DFT results

Q: What does rigid-ion Morse (force field) give for Si2GeO6 (C2)?
A: The average volume per atom is 14 Å³ per atom.

Q: What does PET-MAD-S 1.6 (machine-learned potential) give for Ta2Nb4AsP5 (Cm) (-2% uniaxial strain along [010])?
A: The average volume per atom is 16 Å³ per atom.

Task: estimate the PET-OMat-S (machine-learned potential) result for cuprite-type Ag2O (Pn-3m) (at 2 GPa).
Answer: average volume per atom 18 Å³ per atom
In experiments on Ag2O (Pn-3m) at ambient pressure, the volume is 17.50 Å³/atom (diffraction).

Task: estimate the r²SCAN result for cubic NdB6 (neodymium boride) (Pm-3m, no. 221).
Answer: average volume per atom 10 Å³ per atom
When NdB6 (Pm-3m) is measured, the volume is 10.05 Å³/atom (diffraction).

Task: estimate the GGA-PBEsol result for rhombohedral ZrTa4C5 (zirconium tantalum carbide) (R-3m, no. 166) (under biaxial strain of +3% in the (0001) plane).
Answer: average volume per atom 12 Å³ per atom

Q: What does WC give for tetragonal Pb4SSeTe2 (P4/mmm, no. 123)?
A: The average volume per atom is 31 Å³ per atom.

Task: estimate the vdW-DF-cx result for orthorhombic NbWSi4 (niobium tungsten silicide) (Amm2, no. 38).
Answer: average volume per atom 14 Å³ per atom

Task: estimate the GGA-PBE result for BaMnSb2 (I4/mmm) (+1% biaxial strain in the (001) plane).
Answer: average volume per atom 31 Å³ per atom
When unstrained BaMnSb2 (I4/mmm) is measured, the volume is 31.22 Å³/atom (diffraction).

Task: estimate the rev-vdW-DF2 result for monoclinic SnBr4 (tin bromide) (P2_1/c, no. 14) (P = 2 GPa).
Answer: average volume per atom 31 Å³ per atom
In the lab, SnBr4 (P21/c) at ambient pressure shows a volume of 38.96 Å³/atom (diffraction).

Q: What does Stillinger-Weber (force field) give for rhombohedral HgSSeZn (R3m, no. 160) (under biaxial strain of -1% in the (0001) plane)?
A: The average volume per atom is 24 Å³ per atom.

Task: estimate the GFN1-xTB (tight binding) result for trigonal Al2As2GaP (P3m1, no. 156) (P = 3 GPa).
Answer: average volume per atom 21 Å³ per atom

Q: What does Tersoff (force field) give for Ge3Si (P-4m2) (-1% biaxial strain in the (100) plane)?
A: The average volume per atom is 22 Å³ per atom.

Task: estimate the GGA-PBEsol result for bcc Fe (Im-3m, no. 229).
Answer: average volume per atom 11 Å³ per atom
Experimentally, Fe (Im-3m) has a volume of 11.77 Å³/atom (300 K, diffraction).

Q: What does GGA-PBE give for spinel MgNi2O4?
A: The average volume per atom is 10 Å³ per atom.

Q: What does GGA-PBE give for orthorhombic NbMoV2O8 (niobium molybdenum vanadium oxide) (Pmmm, no. 47) (under biaxial strain of -0.8% in the (001) plane)?
A: The average volume per atom is 11 Å³ per atom.

Task: estimate the LDA result for tetragonal W-Au-Al compound W2AuAl5 (P4/mmm, no. 123) (P = 15 GPa).
Answer: average volume per atom 14 Å³ per atom

Task: estimate the LDA result for AlTaNbMo3 (Cmm2).
Answer: average volume per atom 16 Å³ per atom

Task: estimate the rev-vdW-DF2 result for rhombohedral Ga2GeS4 (R-3m, no. 166) (P = 4 GPa).
Answer: average volume per atom 18 Å³ per atom

Task: estimate the PBE+D3(BJ) result for InVSe4 (Pmn21) (-0.8% biaxial strain in the (001) plane).
Answer: average volume per atom 22 Å³ per atom

Task: estimate the r²SCAN result for tetragonal Nb-Al compound NbAl (P4/mmm, no. 123).
Answer: average volume per atom 17 Å³ per atom

Task: estimate the GGA-PBEsol result for rhombohedral MgZnSn2O6 (magnesium zinc tin oxide) (R3, no. 146).
Answer: average volume per atom 11 Å³ per atom

Q: What does GGA-PBEsol give for MgTiO3 (R-3c)?
A: The average volume per atom is 10 Å³ per atom.
In the lab, MgTiO3 (R-3) shows a volume of 10.26 Å³/atom (diffraction).

Q: What does GGA-PBEsol give for monoclinic WP2 (tungsten phosphide) (C2/m, no. 12) (under biaxial strain of -1% in the (100) plane)?
A: The average volume per atom is 14 Å³ per atom.
When unstrained WP2 (C2/m) is measured, the volume is 14.60 Å³/atom (diffraction).

Q: What does PET-OMAD-S (machine-learned potential) give for rhombohedral Cl3I3Na2Se (R3m, no. 160) (P = 2 GPa)?
A: The average volume per atom is 29 Å³ per atom.